Task: estimate the r²SCAN result for La$_{6}$ZnIn$_{5}$ [Cmmm, No. 65].
Answer: ε″ (interband, 3 eV) 9.6 and ε″ (interband, 5 eV) 5.3

Task: estimate the r²SCAN result for Fe$_{3}$PdAs$_{4}$ [Pm, No. 6].
Answer: average atomic basin volume of iron from Bader analysis 11.0 Å3, average atomic basin volume of palladium from Bader analysis 15.7 Å3 and average atomic basin volume of arsenic from Bader analysis 17.8 Å3

Q: What does r²SCAN give for Al$_{2}$CS [I$\bar{4}$2d, No. 122]?
A: The main component V$_{zz}$ of the EFG tensor at S is -2.19 ×10²¹ V/m², the quadrupole asymmetry parameter for sulfur is 0.00, the modulus of the sulfur nuclear quadrupole coupling e²Qq/h is 3.67 MHz and the highest nuclear quadrupole resonance frequency of sulfur is 1.84 MHz.

Task: estimate the r²SCAN result for ZrTi [Amm2].
Answer: G 42.7 GPa, E 112 GPa, lateral contraction ratio ν 0.32, theoretical density 5.66 g cm⁻³, hydrostatic bulk modulus 102 GPa and universal anisotropy 0.17
As measured, ZrTi (alloy, P63/mmc) has a bulk modulus of 93.4 GPa (298 K, ultrasonic sound velocities).

Task: estimate the r²SCAN result for Ti3NbSb [P-1].
Answer: normalized volume derivative of the magnetic moment, (V/M)(dM/dV) 9.08 and hydrostatic bulk modulus 123 GPa

Q: What does r2SCAN+U give for In3VF6 [Pnnm]?
A: The per-atom electron population of the occupied F(2p) states is 5.6 and the occupied F 2p band centre relative to the VBM is -5.32 eV.

Task: estimate the r²SCAN result for Li$_{2}$Se$_{2}$O$_{7}$ [Pnma, No. 62].
Answer: avg. Bader charge (Li) 0.92 e, avg. Bader charge (Se) 2.94 e and avg. Bader charge (O) -1.10 e

Q: What does r2SCAN+rVV10 give for C10H10Br2O6 [Cc]?
A: The avg. Bader charge (C) is 0.58 e, the avg. Bader charge (H) is 0.14 e, the avg. Bader charge (O) is -1.19 e and the avg. Bader charge (Br) is -0.04 e.